Computed values

Crystal  Symmetry  System  Theory  Remark  Result  experiment
wurtzite cadmium(II) sulfide (10-10) surface  P6<sub>3</sub>mc, hexagonal  film 14.6 angstroms in thickness  HSE06@PBE  -  ionisation energy 6.6 eV  CdS (P63mc): ionisation energy 7.26 eV (photoemission)
SnSi<sub>3</sub> (11-20) surface  R3m, rhombohedral  6.1 Å slab, dangling bonds saturated with H  HSEsol  -  electron affinity 3.2 eV  -
4H-carborundum  P6<sub>3</sub>mc, hexagonal  nitrogen on the carbon site (site 2 of 2), biaxial ε<sub>∥</sub> = -1% on (0001), doping level 1/16  r²SCAN  doubtful  total spin magnetic moment of the cell 0.187 μ_B; largest local magnetic moment (spin contribution) 0.013 μ_B  -
NaH  Fm-3m  Mg substituting for Na, 1 in 16  GGA-PBEsol  -  cell parameter a 4.790 Å; avg. dopant–NN distance (6 neighbors) 2.090 Å; lattice volume change on a per-atom basis -0.037 %  -
zinc-blende indium monoantimonide (110) surface  -  film 9.2 angstroms in thickness  LAK  -  ionisation energy 4.7 eV  ionisation energy 4.77 eV (single crystal, (110) face, 300 K, p-type, 5e14 cm-3, photoelectric emission)
SnGeRhVTe<sub>6</sub>  -  sheet  r²SCAN  -  calculated E<sub>g</sub> 0.2 eV  -
RhCu (11-20) surface  P-6m2, hexagonal  film 6.7 angstroms in thickness  GGA-PBE  doubtful  spin polarisation in the vicinity of the Fermi level -10.88 %; largest local magnetic moment (spin contribution) 0.370 μ_B  -
α-TiCl3  R-3  sheet, 3 layers  PBE+D3(BJ)  -  mean nearest-neighbor separation 2.412 Å; thickness t measured between outermost atomic centres 14.59 Å; mean spacing of neighbouring layers 5.886 Å  -
SrGeMoO<sub>6</sub> (11-20) surface  P312, trigonal  film 7.7 angstroms in thickness  GGA-PBE  -  ionisation energy 7.1 eV  -
Li<sub>2</sub>S (dilithium sulfide)  Immm, orthorhombic  phosphorus on the sulfur site, biaxial ε<sub>∥</sub> = +3.6% on (110), doping level 1/16  GGA-PBE  -  total spin magnetic moment of the cell 1 μ_B; largest local magnetic moment (spin contribution) 0.246 μ_B  -
SnS<sub>2</sub> (stannic sulfide)  Fd-3m, cubic  aluminum on the tin site, 12.5% Al doping  PBE+D3(BJ)  doubtful  total spin magnetic moment of the cell 0.001 μ_B; largest local magnetic moment (spin contribution) 0.000 μ_B  -
In (indium metal)  -  (001) film, thickness: approx. 7 Å  r²SCAN  -  electron work function 4.2 eV  -
Li<sub>3</sub>BaGaTe<sub>4</sub>  P-43m, cubic  neutral lithium vacancy, supercell size: 36 atoms  GGA-PBEsol  -  average outward breathing displacement of the defect's nearest neighbours 0.230 Å; largest displacement of a host atom 0.937 Å  -
NbWGeSi<sub>3</sub>  Pm, monoclinic  neutral germanium-on-silicon antisite defect (next to 4 Ge, 3 Nb, 1 Si and 2 W), 24-atom cell, μ<sub>i</sub> = μ<sub>i</sub>(pure element)  GGA-PBEsol  -  formation enthalpy 0.5 eV  -
6R-calcium disilicide  R-3m, rhombohedral  neutral silicon vacancy (site 1 of 2), 24-atom supercell, Ca-rich conditions  SevenNet-l3i5 (machine-learned potential)  -  formation enthalpy 0.0 eV  -
SrH<sub>2</sub> (strontium dihydride)  -  (001) film, thickness of about 14 Å, with substitution of the outermost H by F  PBE+D3(BJ)  -  ionisation energy 4.1 eV  -
CoNi<sub>4</sub>Si<sub>10</sub>  I4/mmm, tetragonal  arsenic on the silicon site (site 3 of 3), 10% As doping  GGA-PBE  -  cell parameter a 3.859 Å; cell length c 27.51 Å; avg. dopant–NN distance (10 neighbors) 2.636 Å; lattice volume change on a per-atom basis 3.020 %  -
RuIr<sub>3</sub>O<sub>8</sub>  Cmmm, orthorhombic  fluorine on the oxygen site (site 1 of 3), 12.5% F doping  r²SCAN  -  mean density of states in a window of roughly ±0.4 eV centred on E<sub>F</sub> 0.451 states/eV per atom  -
hexagonal close-packed elemental lead (10-10) surface  -  film 12.0 angstroms in thickness  rev-vdW-DF2  -  electron work function 4.0 eV  Pb (Fm-3m): work function 4.25 eV
LaTi<sub>2</sub>TaO<sub>8</sub> (100) surface  I-4m2, tetragonal  film 7.1 angstroms in thickness  GGA-PBE  -  calculated lowest direct band-gap energy E<sub>dir</sub> 3.190 eV  -
Rh<sub>3</sub>Si<sub>2</sub> (0001) surface  P-3m1, trigonal  film 10.1 angstroms in thickness  MACE-MPA-0 (machine-learned potential)  -  surface energy 1.9 J/m²  -
Cs<sub>5</sub>KCl<sub>6</sub>  C2/m, monoclinic  -  LDA  -  average distance from K to its 8 nearest neighbors 3.354 Å; average distance from Cs to its 8 nearest neighbors 3.418 Å  -
zinc-blende boron monophosphide (110) surface  -  film 16.0 angstroms in thickness  PET-OMAD-S+D3(BJ) (machine-learned potential)  -  surface energy 2.7 J/m²  -
Sn<sub>2</sub>SSe  -  sheet  GGA-PBEsol  doubtful  electron affinity 3.5 eV  -